| Crystal | Symmetry | Method | V/N [Å^3/atom] | experiment |
|---|---|---|---|---|
| Ba3SrPt3 | R-3 | DFT (PBEsol) | 32.4 | - |
| Y8Ni4AlGa3 | I4/mmm | SevenNet-l3i5 (machine-learned potential) | 21.3 | - |
| KNa2Au3C6 | C2/m | DFT (r2SCAN) | 20.2 | - |
| ordered Rb0.8K0.2F | I4/mmm | SevenNet-l3i5+D3(BJ) (machine-learned potential) | 22.0 | - |
| Hf3Zr3CoIn2 | P-62m | PET-OMat-S (machine-learned potential) | 21.2 | - |
| Hf3Ir3Co3AlIn2 | Imm2 | DFT (r2SCAN) | 15.8 | - |
| Au8Ag3Al2 | Cmmm | MACE-MPA-0 (machine-learned potential) | 19.1 | - |
| CuAu3Ag2In4Sn2 | Fmm2 | DFT (PBEsol) | 21.9 | - |
| Ir2P3N | P21 | DFT (PBEsol) | 13.7 | - |
| HBiSe2O6 | Cmc21 | SevenNet-l3i5+D3(BJ) (machine-learned potential) | 16.9 | - |
| Hf5Fe4Zn | P4/mmm | PET-OMat-S (machine-learned potential) | 15.9 | - |
| La2Rh5B4 | Fmmm | DFT (PBEsol) | 13.9 | volume = 14.17 Å³/atom (diffraction) |
| Nb4Cu8AlGa3 | I4/mmm | PET-OMAD-S (machine-learned potential) | 13.7 | - |
| LuSc3H4O4Se4 | Cm | DFT (PBEsol) | 14.3 | - |
| BaCuS2 | P4/mmm | hybrid DFT (HSE06) | 24.2 | - |
| MnFe3Co | Cm | MACE-MPA-0 (machine-learned potential) | 10.9 | - |
| ZnMoO4 | P2/c | hybrid DFT (HSE06) | 11.0 | ZnMoO4 (P-1): volume = 14.27 Å³/atom (diffraction) |
| Sc3BiTe2 | Immm | PET-OMat-S (machine-learned potential) | 26.2 | - |
| alpha-Fe2O3 | - | DFT (r2SCAN) | 10.3 | volume = 10.06 Å³/atom (diffraction) |
| SrPt2As2 | P21/c | PET-OMAD-S (machine-learned potential) | 19.6 | - |
| Cd4ZnHgS4Se2 | Cm | MACE-MPA-0 (machine-learned potential) | 26.5 | - |
| TaNbO5 | Cm | DFT (PBEsol) | 17.7 | - |
| WSeO6 | P312 | DFT (r2SCAN) | 10.2 | - |
| Zr2NbAu | P4/mmm | MACE-MPA-0 (machine-learned potential) | 20.3 | - |